compound	space group	system	experiment	theory	remark	result
NbC	P-6m2	-	-	SCAN	-	near-Fermi-level density of states (DOS, window half-width ≈ 0.2 eV) 0.808 states/eV per atom; Fermi-surface average of v_F 3.697 10⁵ m/s
NiRh3Al8	Pm-3m	-	-	r²SCAN	without LO-TO splitting	maximum zone-center phonon frequency (no LO-TO splitting) 342 cm⁻¹
Nb4CN	P-3m1	-	-	r²SCAN+SOC	-	volume 14 Å3/atom
V4GaSn	P4/mmm	-	-	r²SCAN	-	formation enthalpy -0.2 eV/atom
Mg3HgS3Se	Cm	-	-	PBEsol	-	bulk modulus B_0 55 GPa
SrNi2Zn3	P6/mmm	-	-	PET-OMat-S (machine-learned potential)	-	stiffness matrix element C44 45.51 GPa; Poisson's ratio (Hill) 0.298; polycrystalline longitudinal sound velocity 4.375 km s⁻¹; polycrystalline transverse sound velocity 2.346 km s⁻¹; θ_D from the mean sound velocity 303.9 K
ScNi	R-3m	-	ScNi (Pm-3m): volume = 15.94 Å³/atom (diffraction)	LDA	-	volume 15 Å3/atom
Mg3Zn2S5	C2/m	-	-	r²SCAN	-	minimum optical phonon frequency ω_min at the Γ point (imaginary modes negative) 56.51 cm⁻¹; one-third of the trace of the high-frequency dielectric tensor 6.123; static refractive index n(0) averaged over directions 2.475
SnSi5	I-4m2	uniaxial [001] strain of +3%	-	MS2	-	computed direct band gap 0.879 eV
Pd3Se2	R32	-	-	PET-OMat-S (machine-learned potential)	-	volume 19 Å3/atom
BSe	Fmm2	-	-	HSE06+D3	-	volume 17 Å3/atom
SrCd2O3	Immm	-	-	SevenNet-0 (machine-learned potential)	-	volume 16 Å3/atom
ZnHgS2	Pmn2_1	-	-	HSE06	-	computed direct band gap 1.506 eV
AlB2N3	Cm	under biaxial strain of +2% in the (001) plane	-	HSE06	-	computed band gap 4.0 eV
Rb2AgAuSe2	P-6m2	-	-	PBEsol	-	volume 29 Å3/atom
Ni2CuIn	I4/mmm	-	-	PBEsol	-	θ_D from the mean sound velocity 358.5 K
K2NaLiZn2O4	Cm	-	-	r²SCAN+rVV10	-	formation enthalpy -1.6 eV/atom
Ga2Al2P3Bi	P3m1	-	-	GFN1-xTB (tight binding)	-	stiffness matrix element C44 18.43 GPa; Poisson's ratio (Hill) 0.314; polycrystalline longitudinal sound velocity 4.626 km s⁻¹; polycrystalline transverse sound velocity 2.408 km s⁻¹; θ_D from the mean sound velocity 274.1 K
SiGe3O8	P-4	under biaxial strain of +2.4% in the (001) plane	-	MACE-MPA-0 (machine-learned potential)	-	volume 17 Å3/atom
Ga7PSb6	I-4m2	-	-	LDA	doubtful: it includes the strain energy of another functional's geometry	formation enthalpy -0.1 eV/atom
SrGeSn2O6	Imm2	-	-	PBEsol	-	formation enthalpy -1.8 eV/atom
Li2MnSnSe4	I-4	under biaxial strain of +3% in the (001) plane	unstrained Li2MnSnSe4 (orthorhombic): band gap = 2.03 eV	r²SCAN	-	computed band gap 1.8 eV
RbCs4AuP2	R-3m	-	-	LDA	-	volume 33 Å3/atom
NaInGa2S4	I4/m	-	-	MS1	-	volume 24 Å3/atom
TiSiC2	R3m	-	-	sX-LDA	-	computed band gap 1.8 eV
FrCdCl3	P6_3/mmc	-	-	r²SCAN+SOC	-	computed direct band gap 4.324 eV
Sc5Au	C2/m	-	-	r²SCAN	-	average Au-site bond length (8 nearest neighbors) 2.891 Å
Na2BaS2	P-3m1	-	-	PBEsol	without LO-TO splitting	maximum zone-center phonon frequency (no LO-TO splitting) 220 cm⁻¹
AlB2-type ScZn2	-	under biaxial strain of -3% in the (0001) plane	-	HSE06	-	minimum optical phonon frequency ω_min at the Γ point (imaginary modes negative) 115.5 cm⁻¹
Rb2SnCl2I4	C2/m	-	-	PBEsol	doubtful	one-third of the trace of the high-frequency dielectric tensor 4.158; static refractive index n(0) averaged over directions 2.039
B2 TiRu	-	-	volume = 14.42 Å³/atom (diffraction)	PBEsol	-	volume 14 Å3/atom
Nb2Mo	Cmcm	-	-	MACE-MPA-0 (machine-learned potential)	-	VRH shear modulus G 47.00 GPa; VRH Young's modulus 131.6 GPa; Poisson's ratio (Hill) 0.400; polycrystalline longitudinal sound velocity 5.585 km s⁻¹; polycrystalline transverse sound velocity 2.280 km s⁻¹; θ_D from the mean sound velocity 297.4 K